Simulation summary

Within r²SCAN, Ni3Cu7 [C2/m] (+2% biaxial strain in the (010) plane) is found to have a volume of 11.2 Å³ per atom.
HgCoC4N4Se4 [I-4] (+1.6% biaxial strain in the (001) plane) was studied in r²SCAN (remark: doubtful: it relaxed to a cell whose proportions differ from the given one's by over 8%), where its volume equals 22.2 Å³ per atom. Experiment gives unstrained HgCoC4N4Se4 (I-4) a volume of 21.00 Å³/atom (213 K, diffraction).
C<sub>3</sub>H<sub>4</sub>I<sub>2</sub>O<sub>2</sub> [P2<sub>1</sub>/c] (at p = 0.5 GPa) was studied in r2SCAN+D3(BJ), where its volume equals 15.6 Å³ per atom. As measured, C3H4I2O2 (P21/c) at ambient pressure has a volume of 16.35 Å³/atom (130 K, diffraction).
Within HSE, Hf<sub>4</sub>Zr<sub>2</sub>InBi<sub>2</sub> [Amm2] is found to have a volume of 23.1 Å³ per atom.
Within OFR2, Hf2Al2C3 [C2/m] is found to have a volume of 12.5 Å³ per atom.
Within PET-OMAD-S (machine-learned potential), GaAl<sub>7</sub>P<sub>2</sub>As<sub>6</sub> [Pm] is found to have a volume of 22.2 Å³ per atom.
Within r2SCAN+rVV10, GeSe<sub>2</sub> [Pa-3] is found to have a volume of 24.8 Å³ per atom.
Within SCAN+rVV10, La<sub>2</sub>MnIr<sub>3</sub>P<sub>4</sub> [P-4m2] is found to have a volume of 16.3 Å³ per atom.
LaGeBi2 [P4/mmm] was studied in GGA-PBEsol, where its volume equals 27.2 Å³ per atom.
URe2 [Cmcm] (+3% biaxial strain in the (001) plane) was studied in MACE-MPA-0 (machine-learned potential), where its volume equals 18.6 Å³ per atom. Measurements on unstrained URe2 (Cmcm) find a volume of 18.12 Å³/atom (diffraction).
Within r²SCAN, Au5Ag4Bi [P3m1] is found to have a volume of 21.1 Å³ per atom.
FeNi9Zn2 [P4/mmm] (at 2.5 GPa) was studied in r²SCAN, where its volume equals 10.8 Å³ per atom.
Within r²SCAN, Hf<sub>2</sub>TaGe<sub>2</sub> [P4/mbm] is found to have a volume of 17.9 Å³ per atom.
Within PET-OMAD-S (machine-learned potential), Zr<sub>2</sub>Ti<sub>3</sub>Si<sub>4</sub> [P2<sub>1</sub>/c] is found to have a volume of 15.9 Å³ per atom.
Co<sub>3</sub>Ru<sub>4</sub>Cu<sub>5</sub> [P3m1] was studied in SevenNet-0 (machine-learned potential), where its volume equals 12.5 Å³ per atom.
InAl<sub>4</sub>As<sub>4</sub>Sb [I-4m2] was studied in LDA, where its volume equals 24.4 Å³ per atom.